{"formula": "ordered K0.5Rb0.5UO3", "sg": "Fm-3m, #225", "case": "+2% axial strain in the [111] direction", "xc": "MACE-MPA-0 (machine-learned potential)", "strain energy [meV atom⁻¹]": 2.647, "axial stress under uniaxial loading (tensile positive) [GPa]": 2.598}
{"formula": "ordered Li4Sn0.5Ge0.5O4", "sg": "Amm2, #38", "xc": "evGW0@PBEsol", "calculated Eg^dir [eV]": 6.100}
{"formula": "PuSi", "sg": "Pnma", "xc": "GAM", "magnetic moment [μB/atom]": 3.05, "experimental value": "saturation moment per atom = 0.165 μB (saturation magnetisation)"}
{"formula": "PtCo2FeN", "sg": "P4/mmm, #123", "case": "biaxially strained by +2% in the (001) plane", "xc": "DFT-LDA", "magnetic moment [μB/atom]": 1.12}
{"formula": "TlAu2PO4", "sg": "I-42m", "xc": "MVS", "absorption edge at α = 10 μm⁻¹ [eV]": 2.447, "optical reflectance for 589 nm light [%]": 20.80, "refractive index at 589 nm": 2.673, "589 nm extinction coefficient": 0.086, "refractive index at 193 nm": 2.253, "193 nm extinction coefficient": 1.050}
{"formula": "Al2LiIO6", "sg": "R3, #146", "case": "lattice parameters set to LiNi2IO6 values", "xc": "hybrid DFT (HSE06)", "calculated electronic band gap [eV]": 4.42}
{"formula": "TaAu2Se", "sg": "R-3m, #166", "xc": "DFT (r2SCAN)", "cell volume per atom [Å3/atom]": 20.5}
{"formula": "ordered Sc0.2In0.6Al0.2N", "sg": "Imm2, #44", "xc": "DSH", "calculated electronic band gap [eV]": 1.78}
{"formula": "selenious anhydride", "sg": "Pmc2_1, #26", "xc": "rev-vdW-DF2", "remark": "doubtful: it relaxed to a cell whose proportions differ from the given one's by over 8%", "absorption edge at α = 10 μm⁻¹ [eV]": 3.808, "optical reflectance for 589 nm light [%]": 16.61, "refractive index at 589 nm": 2.376, "589 nm extinction coefficient": 0.000, "refractive index at 193 nm": 1.776, "193 nm extinction coefficient": 1.583, "experimental value": "SeO2 (P42/mbc): refractive index = 1.76 (at 589 nm)"}
{"formula": "LiNi2AgSc4", "sg": "R-3m, #166", "xc": "BLYP", "remark": "doubtful: it includes the strain energy of another functional's geometry", "formation enthalpy [eV/atom]": -0.33}
{"formula": "ordered ZnSe0.5S0.5", "sg": "P-4m2, #115", "xc": "DFT (PBEsol)", "average electron effective mass [m0]": 0.13}
{"formula": "CdB2O3F2", "sg": "P31m, #157", "xc": "RPA@r2SCAN", "formation enthalpy [eV/atom]": -2.46}
{"formula": "V2NdBaO5", "sg": "P4/mmm, #123", "case": "lattice parameters set to BaNdMn2O5 values", "xc": "MS-B86bl", "magnetic moment [μB/atom]": 0.72}
{"formula": "orthorhombic potassium cyanide", "sg": "Pmmn, #59", "xc": "DFT-LDA", "cell volume per atom [Å3/atom]": 20.3}
{"formula": "plutonium dodecaboride", "sg": "Fm-3m, #225", "case": "+3% strain along the [001] axis, no transverse cell relaxation", "xc": "PBEsol+SOC", "average DOS within approximately ±0.4 eV of the Fermi level [states/eV per atom]": 0.275, "maximum atom-resolved spin moment [μB]": 3.830, "highest atom-resolved orbital moment mL in absolute value [μB]": 1.554}
{"formula": "Ti2MgC", "sg": "R3m, #160", "xc": "DFT (r2SCAN)", "a-axis length [angstrom]": 3.094, "c-axis lattice parameter [angstrom]": 22.39, "theoretical density [g/cm3]": 3.544, "⟨dNN⟩ [angstrom]": 2.354}
{"formula": "Cs2SnF6", "sg": "Fm-3m", "xc": "DFT-LDA", "formation enthalpy [eV/atom]": -2.96}
{"formula": "AuCsSe2", "sg": "P4/mbm, #127", "case": "at 1.5 gigapascals", "xc": "DFT-LDA", "calculated Eg^dir [eV]": 1.113}
{"formula": "Zr2Mn2CSi2", "sg": "I4/mmm, #139", "xc": "DFT (r2SCAN)", "remark": "doubtful", "stiffness matrix element C44 [GPa]": 68.44, "νH": 0.214, "polycrystalline longitudinal sound velocity [km/s]": 6.748, "transverse acoustic velocity vT in polycrystalline form [km/s]": 4.071, "Debye temperature from elastic constants [K]": 544.1}
{"formula": "ordered TlLiSe0.5Te0.5", "sg": "P4mm, #99", "case": "lattice parameters set to K2Li2SeTe values", "xc": "hybrid DFT (HSE06)", "⟨dNN⟩ [angstrom]": 2.940, "average Tl-site bond length (first coordination sphere) [angstrom]": 3.598}
{"formula": "Ge2SnSiO8", "sg": "Pmmm", "case": "+2% uniaxial strain along [001]", "xc": "DFT (r2SCAN)", "direction-averaged hole mass mh (harmonic mean) [m0]": 1.569, "strain energy [meV atom⁻¹]": 4.852, "axial stress under uniaxial loading (tensile positive) [GPa]": 8.573}
{"formula": "C4H10", "sg": "P21/c", "case": "-3.6% biaxial strain in the (001) plane", "xc": "HSE06+D3", "theoretical density [g/cm3]": 0.937, "⟨dNN⟩ [angstrom]": 1.093, "shortest bond length from C to its first coordination sphere [angstrom]": 1.090, "longest C–neighbour distance in the first coordination sphere [angstrom]": 1.096}
{"formula": "CdI2-type vanadium(IV) telluride", "case": "+1% axial strain in the [0001] direction", "xc": "rev-vdW-DF2", "a-axis length [angstrom]": 3.609, "c-axis lattice parameter [angstrom]": 6.616, "theoretical density [g/cm3]": 6.813, "⟨dNN⟩ [angstrom]": 2.695, "shortest bond length from Te to its first coordination sphere [angstrom]": 2.695, "longest Te–neighbour distance in the first coordination sphere [angstrom]": 2.695, "experimental value": "unstrained VTe2 (CdI2 type, P-3m1): a = 3.689, c = 6.405 Å"}
{"formula": "chalcopyrite silver aluminium diselenide", "sg": "I-42d, #122", "case": "-0.8% axial strain in the [110] direction", "xc": "hybrid DFT (HSE06)", "cell volume per atom [Å3/atom]": 24.7, "experimental value": "unstrained AgAlSe2 (I-42d): volume = 23.83 Å³/atom (diffraction)"}
{"formula": "Pt12WMg3", "sg": "P4/mmm, #123", "xc": "DFT-LDA", "remark": "doubtful: it includes the strain energy of another functional's geometry", "formation enthalpy [eV/atom]": -0.53}
{"formula": "Ni7Zr", "sg": "P-6m2, #187", "xc": "SCAN+rVV10", "remark": "doubtful: it includes the strain energy of another functional's geometry", "formation enthalpy [eV/atom]": -0.09}
{"formula": "ordered Al0.75Ga0.25O", "sg": "C2, #5", "xc": "PET-OMat-S (machine-learned potential)", "cell volume per atom [Å3/atom]": 13.2}
{"formula": "HgSnPb3Te5", "sg": "R3m, #160", "xc": "MACE-MPA-0 (machine-learned potential)", "cell volume per atom [Å3/atom]": 33.5}
{"formula": "PdNiCo2", "sg": "P4/nmm, #129", "xc": "DFT (PBEsol)", "average DOS within approximately ±0.2 eV of the Fermi level [states/eV per atom]": 1.062, "spin polarisation near the Fermi level [%]": -70.87, "maximum atom-resolved spin moment [μB]": 1.815, "MCA energy density (+ easy axis, − easy plane) [MJ/m³]": -0.344, "μ_orb of the most magnetic element [μB]": 0.079}
{"formula": "AuPt2Ni2Sc", "sg": "Imm2, #44", "xc": "OFR2", "calculated electronic band gap [eV]": 0.00}
{"formula": "Ag2ZnO4", "sg": "I41/a", "xc": "SCAN", "calculated Eg^dir [eV]": 1.122}
{"formula": "Na2MoF6", "sg": "P-31m", "case": "+1.5% biaxial strain in the (10-10) plane, other dimensions held", "xc": "DFT-LDA", "average DOS within approximately ±0.2 eV of the Fermi level [states/eV per atom]": 0.865, "spin polarisation near the Fermi level [%]": 100, "maximum atom-resolved spin moment [μB]": 1.613}